Computed values

## CaLi2InS4 (I-42m)
r2SCAN meta-GGA results
formation energy: -1.25 eV per atom

## Mo<sub>4</sub>HfSc (No. 216), pressure: 5 GPa
HISS results
lowest optical phonon at the zone centre (negative if imaginary): 152.3 cm⁻¹

## Ca<sub>4</sub>AsTe<sub>2</sub>Cl (No. 139)
DFT (PBEsol) results
elastic constant C13: 17.38 GPa
elastic constant C33: 56.28 GPa
elastic constant C44: 17.78 GPa
Poisson's ratio (Hill average): 0.242
longitudinal speed of sound in a polycrystal: 4.283 km/s
transverse speed of sound in a polycrystal: 2.497 km/s

## ZrInNaSe<sub>3</sub> (No. 11)
DFT (PBEsol) results
bulk modulus: 33 GPa

## In<sub>7</sub>N<sub>2</sub>P<sub>4</sub>As (No. 160), -1.5% uniaxial deformation along [11-20]
r2SCAN meta-GGA results
lowest optical phonon at the zone centre (negative if imaginary): 28.61 cm⁻¹

## LuMgNO (No. 123)
MACE-MPA-0 (machine-learned potential) results
elastic constant C44: 148.1 GPa
Poisson's ratio (Hill average): 0.193
longitudinal speed of sound in a polycrystal: 6.774 km/s
transverse speed of sound in a polycrystal: 4.180 km/s
elastic Debye temperature: 602.5 K

## BiInO<sub>2</sub> (No. 12)
HLE17 results
density of states within about 0.4 eV of the Fermi level: 0.140 states/eV per atom

## MgCd7SSe7 (P3m1)
DFT (PBEsol) results
volume: 27.4 Å³ per atom

## VNbZrN<sub>3</sub> (No. 164)
DFT (PBEsol) results
calculated band gap: 0.00 eV

## Ag<sub>2</sub>Ba<sub>2</sub>S<sub>2</sub>Se (No. 12), -1.5% (001) biaxial strain
r2SCAN meta-GGA results
remark: without LO-TO splitting
highest zone-center phonon: 249 cm⁻¹

## W<sub>2</sub>CrCN<sub>2</sub> (No. 5), pressure: 5 GPa
r2SCAN+rVV10 results
density of states within about 0.2 eV of the Fermi level: 0.272 states/eV per atom
spin polarisation near the Fermi level: 55.86 %
largest spin moment on one atom: 1.921 μB

## Ag<sub>5</sub>Ti (No. 123), lattice parameters set to ZrAg<sub>5</sub> values
vdW-DF2 results
calculated band gap: 0.00 eV

## H2AlCl5 (P1)
HSE06+D3 results
calculated smallest direct gap: 6.904 eV

## Ga<sub>5</sub>InP<sub>3</sub>As<sub>3</sub> (No. 156), lattice parameters set to InGa<sub>5</sub>P<sub>3</sub>Sb<sub>3</sub> values
r2SCAN meta-GGA results
mean distance to the nearest neighbour: 2.517 Å
mean distance from the As site to its 4 nearest neighbours: 2.571 Å

## Au<sub>5</sub>Ca (No. 216)
r2SCAN meta-GGA results
electron-phonon coupling constant λ: 0.517
electrons' mean free path at 300 K: 7.015 nm

## AlBiO<sub>3</sub> (No. 99), pressure: 10 GPa
DFT (PBEsol) results
lowest optical phonon at the zone centre (negative if imaginary): -68.37 cm⁻¹

## TiZrMg<sub>2</sub>O<sub>6</sub> (No. 12)
r2SCAN meta-GGA results
formation energy: -3.18 eV per atom

## NbZrAs (No. 139), +0.8% (001) biaxial strain
r2SCAN meta-GGA results
density of states within about 0.2 eV of the Fermi level: 0.504 states/eV per atom
energy relative to the unstrained cell: 2.199 meV/atom
mean in-plane stress, positive in tension: 2.407 GPa

## Al<sub>2</sub>Ga<sub>2</sub>B<sub>3</sub>Sb<sub>7</sub> (No. 119)
HSE06 hybrid DFT results
calculated smallest direct gap: 0.583 eV

## Ba<sub>2</sub>Ge<sub>3</sub>Si (No. 187)
r2SCAN meta-GGA results
density of states within about 0.2 eV of the Fermi level: 0.493 states/eV per atom
Drude plasma energy (mean over directions): 4.166 eV
Drude plasma energy (in the basal plane): 4.703 eV
Drude plasma energy (along c): 2.799 eV
resistivity times mean free path, ρλ (mean over directions): 18.60 10⁻¹⁶ Ω m²
resistivity times mean free path, ρλ (in the basal plane): 15.06 10⁻¹⁶ Ω m²

## Ti2GeO (R3m)
HSE12 results
volume: 12.5 Å³ per atom

## VTa<sub>5</sub>C<sub>3</sub> (No. 156)
AM05 results
density of states within about 0.2 eV of the Fermi level: 0.282 states/eV per atom

## ZnPd<sub>3</sub>Li<sub>2</sub> (No. 123)
r2SCAN+SOC results
formation energy: -0.49 eV per atom

## anti-ThCr2Si2-type BiGd<sub>2</sub>O<sub>2</sub>
DFT (PBEsol) results
volume: 20.2 Å³ per atom

## CuBC<sub>4</sub>N<sub>4</sub> (No. 215)
r2SCAN meta-GGA results
remark: without LO-TO splitting
highest zone-center phonon: 2315 cm⁻¹

## ZrPd2O6 (P-31m)
PBE0 results
calculated smallest direct gap: 3.526 eV

## thortveitite-type Sc<sub>2</sub>Si<sub>2</sub>O<sub>7</sub>
r2SCAN meta-GGA results
volume: 11.6 Å³ per atom
lab value: volume 11.47 Å³/atom (diffraction)

## WZn<sub>2</sub>CuAs<sub>4</sub> (No. 121)
DFT (PBEsol) results
bulk modulus: 72 GPa

## Al<sub>3</sub>AuLa<sub>3</sub>Si<sub>2</sub> (No. 189)
DFT (PBEsol) results
formation energy: -0.66 eV per atom

## Ti<sub>4</sub>As<sub>5</sub> (No. 87)
DFT-LDA results
density of states within about 0.2 eV of the Fermi level: 0.448 states/eV per atom

## AlInS2 (R-3m)
DFT (PBEsol) results
volume: 19.8 Å³ per atom

## Mn2FeIn (F-43m)
r2SCAN meta-GGA results
remark: not the ground state
density of states within about 0.2 eV of the Fermi level: 0.978 states/eV per atom
mean Fermi velocity: 3.085 10⁵ m/s
spin polarisation near the Fermi level: -67.03 %
largest spin moment on one atom: 3.906 μB